First-principles data

Compound, Symmetry, Case, Method, Volume [Å³ per atom], measured
TiCuB, P3̄m1, -1.5% biaxial strain parallel to (0001), r2SCAN, 11.4, -
Fe₄CoAl₂, R3̄m, -, PBEsol, 11.2, -
cubic perovskite SrNbO₃, Pm3̄m, -, TM, 13.2, SrNbO3 (Pnma): volume = 13.07 Å³/atom (diffraction)
Pb₃SeTe₂, P3̄m1, -, vdW-DF3-opt2, 32.6, -
Ti3Ag3Au, Cmcm, Cmcm order with 56% unlike pairs, MACE-MPA-0 (machine-learned potential), 17.3, -
Sn₄Si₉C, Cm, +1.6% [001] uniaxial strain, GFN1-xTB (tight binding), 21.2, -
Ta₈SeS₃, I4mm, under 12 GPa, BEEF-vdW, 16.3, -
Pt5Al6, Immm, -, BEEF-vdW, 15.6, -